Calculated properties

formula & symmetry & case & method & remark & result & experiment \\
\hline
TiRu2RhAl2 & Cmmm & - & r²SCAN+SOC & - & ΔE$_f$ -0.93 eV per atom & - \\
HgCd$_2$SeTe$_2$ & Imm2, orthorhombic & - & DFT (LDA) & - & cell volume per atom 31.0 Å3/atom & - \\
AlAg$_4$ & Immm, orthorhombic & - & DFT (PBEsol) & - & bulk modulus 117 GPa & - \\
In5N3P2 & R-3m & - & r²SCAN+SOC & - & cell volume per atom 15.7 Å3/atom & - \\
CuAlS2 & P63/mmc & +2.4% uniaxial strain along [11-20], other dimensions held & GAM & - & computed band gap E$_g$ 1.83 eV & unstrained CuAlS2 (I-42d): band gap = 3.5 eV (optical absorption and thermoreflectance) \\
NbAlPb$_2$O$_6$ & Pmm2, orthorhombic & - & DFT (PBEsol) & - & transverse wave speed c$_T$ in a polycrystalline solid 3.193 km/s; Θ$_D$ (elastic) 459.5 K & - \\
Mg$_4$RbSb$_3$ & P4/mmm, tetragonal & at 2 GPa & HISS+SOC & without LO-TO splitting & highest-frequency Γ mode without LO–TO splitting 295 cm-1 & - \\
Ni$_2$SeO & Fmmm, orthorhombic & - & DFT (PBEsol) & doubtful: the cell and its end members may not have kept one structure & enthalpy of mixing ΔH$_{mix}$ from the P42/mmc end members NiO and NiSe 252.6 meV/atom & - \\
Sr2AuCu & Fm-3m & - & hybrid DFT (HSE06) & - & C$_{44}$ 14.55 GPa; Poisson's ratio (Voigt–Reuss–Hill average) 0.284; v$_L$ (polycrystal) 2.843 km/s; transverse wave speed c$_T$ in a polycrystalline solid 1.561 km/s; Θ$_D$ (elastic) 169.8 K & - \\
Al$_3$Sc$_3$N$_2$O$_6$ & C2/m, monoclinic & - & r²SCAN+D3(BJ)-ATM & - & static dielectric constant 13.7 & - \\
AlCd$_8$ & I4/mmm, tetragonal & - & r²SCAN-L & - & computed band gap E$_g$ 0.00 eV & - \\
MgSn2S3 & Immm & - & AM05 & - & cell volume per atom 22.5 Å3/atom & - \\